First-principles data

layered hexagonal AlN alloyed with Y (8.33% of the cation sublattice), flat layers imposed (clamped to the wurtzite phase's (0001) plane at +1% biaxial strain, one quasi-random Al44Y4N48 cell) was studied in DFT-LDA (remark: not checked against measurements), where its unit-cell parameter a equals 3.181 Å and its unit-cell dimension along the c axis equals 4.402 Å. Within DFT (PBEsol), (Ca, Hf) co-doped layered hexagonal GaN with 8.33% Ca and 8.33% Hf on the cation sites, layers held flat (clamped to the wurtzite phase's (0001) plane at -2% biaxial strain, one quasi-random Ga40Ca4Hf4N48 cell) (remark: not checked against measurements) is found to have a unit-cell parameter a of 3.201 Å and a unit-cell dimension along the c axis of 5.337 Å. layered hexagonal (held flat) AlN with Zn on 25% of the cation sites and Sn on 25% of the cation sites (stress-free, one quasi-random Al24Zn12Sn12N48 cell) was studied in DFT (PBEsol) (remark: not checked against measurements), where its unit-cell parameter a equals 3.418 Å and its unit-cell dimension along the c axis equals 4.527 Å. Na-substituted perovskite KTaO3 (2 Na on K sites per 8 formula units) (one quasi-random cell, stress-free, space group P4/mmm, pseudocubic axes a ≤ b ≤ c) was studied in DFT (PBEsol) (remark: not checked against measurements), where its cell parameter a equals 3.977 Å, its cell length b equals 3.977 Å, its length of lattice vector c equals 3.977 Å, its volume per formula unit equals 62.89 Å^3 and its mean bridging-anion bond angle between neighbouring octahedra equals 179.4 °. Within r2SCAN+rVV10, zinc blende GaN co-doped with 8.33% Li and 16.7% Zr on the cation sites (stress-free, one quasi-random Ga36Zr8Li4N48 cell) (remark: not checked against measurements) is found to have a unit-cell parameter a of 4.580 Å. Sc-doped wurtzite Zn0.67Mg0.33O with Sc on 8.33% of cation sites and charge-compensating vacancies on 4.17% of cation sites (stress-free, one quasi-random Zn26Mg16Sc4O48 cell) was studied in HSE06 hybrid DFT (remark: not checked against measurements), where its unit-cell parameter a equals 3.305 Å and its unit-cell dimension along the c axis equals 5.046 Å. sphalerite-structure Zn0.67Mg0.33O:Ca (8.33 at.% of cations) (stress-free, one quasi-random Zn28Mg16Ca4O48 cell) was studied in DFT (PBEsol) (remark: not checked against measurements), where its unit-cell parameter a equals 4.601 Å. NaCl-type ZnO with 8.33% Na and 8.33% In substitution on the cation sublattice (stress-free, one quasi-random Zn40Na4In4O48 cell) was studied in r2SCAN meta-GGA (remark: not checked against measurements), where its unit-cell parameter a equals 4.322 Å. Within r2SCAN+rVV10, (Ca, Zr) co-doped layered hexagonal AlN with 8.33% Ca and 8.33% Zr on the cation sites, layers held flat (clamped to the wurtzite phase's (0001) plane at -1% biaxial strain, one quasi-random Al40Ca4Zr4N48 cell) (remark: not checked against measurements) is found to have a unit-cell parameter a of 3.174 Å and a unit-cell dimension along the c axis of 4.631 Å. the polar Pca2₁ phase of HfO2 with 12.5 cat.% Gd and compensating vacancies on 3.12% of O sites ((111) film at 0% biaxial strain, one quasi-random Hf28Gd4O62 cell) was studied in DFT (PBEsol) (remark: not checked against measurements), where its unit-cell parameter a equals 5.244 Å, its b-axis length equals 5.072 Å and its unit-cell dimension along the c axis equals 5.121 Å. zinc blende Al0.67Sc0.33N co-doped with 4.17% Mg and 4.17% Si on the cation sites (stress-free, one quasi-random Al28Sc16Si2Mg2N48 cell) was studied in DFT (PBEsol) (remark: not checked against measurements), where its unit-cell parameter a equals 4.536 Å. Within HSE06 hybrid DFT, the polar orthorhombic Pca2_1 phase of ZrO2 with 12.5% of its cations replaced by Al clustered on neighbouring sites and 3.12% of its O sites vacant for charge compensation (stress-free, Zr28Al4O62 cell) (remark: not checked against measurements) is found to have a unit-cell parameter a of 5.252 Å, a b-axis length of 5.010 Å and a unit-cell dimension along the c axis of 5.051 Å. Within r2SCAN+rVV10, rock-salt MgO with 2 B on Mg sites and 2 N on O sites in a 16-formula-unit supercell (lowest arrangement found, stress-free, space group Cc, pseudocubic axes a ≤ b ≤ c) (remark: not checked against measurements; the rock-salt cell is probably only metastable) is found to have a cell parameter a of 4.193 Å, a cell length b of 4.215 Å, a length of lattice vector c of 4.217 Å, a volume per formula unit of 18.63 Å^3 and a max(abs(α − 90°), abs(β − 90°), abs(γ − 90°)) of 0.7 °. rutile TiO2 with 1 Dy for Ti and 1 Ta for Ti in 16 formula units (lowest arrangement found, stress-free, space group Cm, the ideal rutile cell's axes a ≤ b) was studied in DFT (PBEsol) (remark: not checked against measurements; the rutile cell can't hold a distortion that may lower it), where its cell parameter a equals 4.630 Å, its cell length b equals 4.630 Å, its length of lattice vector c equals 2.989 Å, its volume per formula unit equals 32.04 Å^3 and its max(abs(α − 90°), abs(β − 90°), abs(γ − 90°)) equals 0.5 °. Within DFT-LDA, rutile TiO2 with 1 Zn for Ti and 2 interstitial H in 16 formula units (lowest arrangement found, stress-free, space group P-1, the ideal rutile cell's axes a ≤ b) (remark: not checked against measurements; the rutile cell can't hold a distortion that may lower it) is found to have a cell parameter a of 4.491 Å, a cell length b of 4.651 Å, a length of lattice vector c of 2.924 Å, a volume per formula unit of 30.54 Å^3 and a max(abs(α − 90°), abs(β − 90°), abs(γ − 90°)) of 0.6 °. Pca2₁ HfO2 with Ba on 3.12% and Mo on 3.12% of the cation sites (stress-free, one quasi-random Hf30BaMoO64 cell) was studied in DFT (PBEsol) (remark: not checked against measurements), where its unit-cell parameter a equals 5.252 Å, its b-axis length equals 5.043 Å and its unit-cell dimension along the c axis equals 5.070 Å. (Li, Sc) co-doped layered hexagonal ZnO with 8.33% Li and 8.33% Sc on the cation sites, layers held flat (stress-free, one quasi-random Zn40Li4Sc4O48 cell) was studied in DFT-LDA (remark: not checked against measurements), where its unit-cell parameter a equals 3.383 Å and its unit-cell dimension along the c axis equals 4.409 Å. (Li, Hf) co-doped layered hexagonal GaN with 2.08% Li and 4.17% Hf on the cation sites, layers held flat (stress-free, one quasi-random Ga45Hf2LiN48 cell) was studied in r2SCAN meta-GGA (remark: not checked against measurements), where its unit-cell parameter a equals 3.320 Å and its unit-cell dimension along the c axis equals 4.741 Å. Within r2SCAN meta-GGA, rock salt AlN with As on 4.17% of the anion sites (stress-free, Al48N46As2 cell) (remark: not checked against measurements) is found to have a unit-cell parameter a of 4.107 Å. Co-doped rocksalt ZnO with 4.17% of the cation sites substituted (stress-free, one quasi-random Zn46Co2O48 cell) was studied in r2SCAN+rVV10 (remark: not checked against measurements), where its unit-cell parameter a equals 4.253 Å. (Li, Hf) co-doped layered hexagonal AlN with 8.33% Li and 16.7% Hf on the cation sites, layers held flat (stress-free, one quasi-random Al36Hf8Li4N48 cell) was studied in r2SCAN meta-GGA (remark: not checked against measurements), where its unit-cell parameter a equals 3.396 Å and its unit-cell dimension along the c axis equals 4.231 Å. Within r2SCAN+rVV10, zinc blende AlN co-doped with 8.33% In and 8.33% Gd on the cation sites (stress-free, one quasi-random Al40In4Gd4N48 cell) (remark: not checked against measurements) is found to have a unit-cell parameter a of 4.492 Å. Within RPBE, Pd2In [Pnma, No. 62] is found to have an a-axis lattice constant of 5.7823 Å, a b-axis length of 4.3023 Å and a length of lattice vector c of 8.4587 Å. perovskite-phase CaTiO3 with 2 sodium substituted for calcium and 1 oxygen vacancy for every 8 formula units (lowest arrangement found, stress-free, space group P1, pseudocubic axes a ≤ b ≤ c) was studied in DFT-LDA (remark: not checked against measurements), where its cell parameter a equals 3.754 Å, its cell length b equals 3.764 Å, its length of lattice vector c equals 3.792 Å and its volume per formula unit equals 53.57 Å^3. Within DFT (PBEsol), rocksalt SrO with 8 Sr replaced by Ba in a supercell of 16 formula units (one quasi-random cell, stress-free, space group P1, pseudocubic axes a ≤ b ≤ c) (remark: not checked against measurements) is found to have a cell parameter a of 5.316 Å, a cell length b of 5.317 Å, a length of lattice vector c of 5.317 Å, a volume per formula unit of 37.57 Å^3 and a max(abs(α − 90°), abs(β − 90°), abs(γ − 90°)) of 0.2 °. cubic (zinc blende) Al0.75Sc0.25N with 2.08% cation substitution by Si and 2.08% anion substitution by C (stress-free, one quasi-random Al35Sc12SiCN47 cell) was studied in r2SCAN meta-GGA (remark: not checked against measurements), where its unit-cell parameter a equals 4.496 Å. Within r2SCAN+rVV10, perovskite-phase BaZrO3 with 2 yttrium substituted for barium and 1 barium vacancy for every 8 formula units (lowest arrangement found, stress-free, space group Pmm2, pseudocubic axes a ≤ b ≤ c) (remark: not checked against measurements) is found to have a cell parameter a of 4.118 Å, a cell length b of 4.126 Å, a length of lattice vector c of 4.144 Å, a volume per formula unit of 70.42 Å^3 and a mean bridging-anion bond angle between neighbouring octahedra of 159.6 °. Within DFT (PBEsol), CdSe [F-43m] is found to have an a-axis lattice constant of 6.082 Å. When it is measured, a = 6.077 Å (zinc blende, perpendicular to surface, X-ray diffraction). perovskite BaZrO3 with 1 In and 1 Nb both substituting for Zr per 8 formula units (lowest arrangement found, stress-free, space group P-1, pseudocubic axes a ≤ b ≤ c) was studied in DFT-LDA (remark: not checked against measurements; its symmetry isn't settled), where its cell parameter a equals 4.125 Å, its cell length b equals 4.136 Å, its length of lattice vector c equals 4.145 Å, its volume per formula unit equals 70.72 Å^3, its mean bridging-anion bond angle between neighbouring octahedra equals 171.8 ° and its max(abs(α − 90°), abs(β − 90°), abs(γ − 90°)) equals 0.1 °. Ni2AuSn4 [R-3m, No. 166] was studied in RPBE, where its a-axis lattice constant equals 4.3368 Å and its length of lattice vector c equals 27.2108 Å. Measurements on it find a = 4.226 Å (diffraction). Within HSE06 hybrid DFT, polar Pca2₁ Hf0.5Zr0.5O2 with cation-site Sc and anion-site F fractions of 3.12% and 1.56% respectively (stress-free, one quasi-random Zr16Hf15ScO63F cell) (remark: not checked against measurements) is found to have a unit-cell parameter a of 5.255 Å, a b-axis length of 5.045 Å and a unit-cell dimension along the c axis of 5.075 Å. Within DFT-LDA, (Be, Ti) co-doped layered hexagonal AlN with 8.33% Be and 8.33% Ti on the cation sites, layers held flat (stress-free, one quasi-random Al40Be4Ti4N48 cell) (remark: not checked against measurements) is found to have a unit-cell parameter a of 3.258 Å and a unit-cell dimension along the c axis of 4.140 Å.